Simulation summary

formula  symmetry  system  theory  remark  result  expt.
chalcopyrite AgGaSe2  I-42d  -0.8% uniaxial strain along [100]  PBEsol  -  calculated smallest direct gap 0.198 eV  unstrained AgGaSe2 (I-42d): band gap = 1.81 eV (298 K, direct)
B4N3P  P-6m2  -  PBE+D3(BJ)  -  calculated smallest direct gap 0.272 eV  -
Ge2ZnO3  C2/m  -  LAK  -  volume per atom 14 Å3/atom  -
ScInN2  R-3m  -  PET-OMat-S+D3(BJ) (machine-learned potential)  -  Voigt–Reuss–Hill shear modulus 104.9 GPa; VRH Young's modulus 262.6 GPa; C11 353.3 GPa; C12 103.2 GPa; C13 89.63 GPa; C33 317.3 GPa  -
KLaHf2O6  P4/mmm  -  PBEsol  -  electron band mass 0.55 m_0  -
Gd2Ru3Ga9  Cmcm  -  PBE+U  -  net spin moment 0.0 μ_B/atom  -
CdPbSSe  R3m  +0.8% biaxial strain in the (0001) plane  HSE06  -  calculated bandgap energy 1.0 eV  -
FeCoPtNi  Pmmm  -  PBEsol  -  volume per atom 12 Å3/atom  -
ScAgBr4  P2/m  -0.8% uniaxial strain along [001]  PBE+D3(BJ)  -  largest Sc–ligand distance in the first coordination shell 2.694 Å; strain averaged over the two transverse directions 0.173 %  -
ordered Ga0.5Al0.5Sb  R3m  -  HSE06@PBE  -  calculated bandgap energy 0.6 eV  -
LaAl4  I4/mmm  on the lattice of SrAl4  PBEsol  -  lowest q = 0 optical phonon frequency ν_opt (minus sign if imaginary) 96.08 cm-1  -
ZnSiO3  Pnma  -  rigid-ion Morse (force field)  -  K_0 243 GPa  ZnSiO3 (high-pressure P21/c clinopyroxene): bulk modulus = 68 GPa (high-pressure phase, K0 referred to zero pressure)
Li2PtC2  P-3m1  -  PBE  -  volume per atom 14 Å3/atom  -
FeCoPdCu  Pmmm  -  revPBE  -  DOS near E_F (about ±0.2 eV) 0.778 states/eV per atom; average Fermi velocity 3.116 10⁵ m/s; spin polarization around the Fermi energy -63.92 %; maximum local spin moment 2.978 Bohr magnetons  -
L12 Ni3Ge  Pm-3m  at 6 GPa  PBEsol  doubtful  DOS near E_F (about ±0.2 eV) 0.461 states/eV per atom  -
parascandolaite (KMgF3)  -  -  PBEsol+D3(BJ)  without LO-TO splitting  highest phonon wavenumber at q = 0 (without LO–TO splitting) 498 cm-1  highest zone-centre phonon = 457 cm⁻¹ (at room temperature, by far-infrared reflectivity, on a single crystal)
AgCuTl2S4  I-4  -  MACE-MPA-0 (machine-learned potential)  -  volume per atom 25 Å3/atom  -
YSc2In2N5  R-3m  -  MACE-MPA-0 (machine-learned potential)  -  C44 82.27 GPa  -
InAl4As4Sb  Imm2  +2.4% uniaxial strain along [100], other dimensions held  LDA  -  electron band mass 0.09 m_0  -
P  -  sheet, +0.8% uniaxial strain along a shortest lattice vector  PBEsol  -  conduction band minimum below the vacuum level 4.2 eV  -
AgBiO2  C2/c  on the lattice of NaBiO2  HSE06  -  calculated bandgap energy 1.6 eV  -
TlInP2  R3m  +1% biaxial strain in the (11-20) plane  PBE  without LO-TO splitting  highest phonon wavenumber at q = 0 (without LO–TO splitting) 291 cm-1  -
CaCu5-type SrPt5  -  -  PW91  -  DOS near E_F (about ±0.2 eV) 0.578 states/eV per atom  -
ScAlO3  Cm  -  MACE-MPA-0 (machine-learned potential)  without LO-TO splitting  highest phonon wavenumber at q = 0 (without LO–TO splitting) 709 cm-1  -
colquiriite-type LiCaCrF6  -  +6.75% shear strain between [1-100] and [0001]  HSE06  -  net spin moment 0.3 μ_B/atom  -
NiClI  -  2D form  WC  -  lowest q = 0 optical phonon frequency ν_opt (minus sign if imaginary) 111.8 cm-1  -
Cr2SeTe  Pmn21  +0.8% uniaxial strain along [100]  MACE-MPA-0 (machine-learned potential)  doubtful  strain energy per atom 0.231 meV/atom; uniaxial tensile stress (negative in compression) 0.446 GPa  -
ordered Hf0.5Ti0.5O2  P21  +1% uniaxial strain along [001]  r²SCAN  -  lattice parameter a 4.957 Å; lattice constant b 5.013 Å; c-axis lattice parameter 5.185 Å; ρ 7.589 g cm⁻³; mean nearest-neighbour (NN) spacing 1.985 Å; shortest O–neighbor distance in the first coordination shell 1.875 Å  unstrained Hf0.5Ti0.5O2 (Pbcn): density = 7.21 g/cm³
RuCo3Si8  R-3m  at 7.5 GPa  r²SCAN  -  volume per atom 13 Å3/atom  -
ordered Sn0.75Si0.75Ge0.5C  P3m1  -1% uniaxial strain along [1-100]  vdW-DF-cx  -  calculated bandgap energy 0.0 eV  -
RuCo2Ni  P4/mmm  -  PBE  doubtful  net spin moment 1.1 μ_B/atom  -
AgIn  P3m1  +2.4% biaxial strain in the (0001) plane  PBEsol  -  volume per atom 21 Å3/atom  -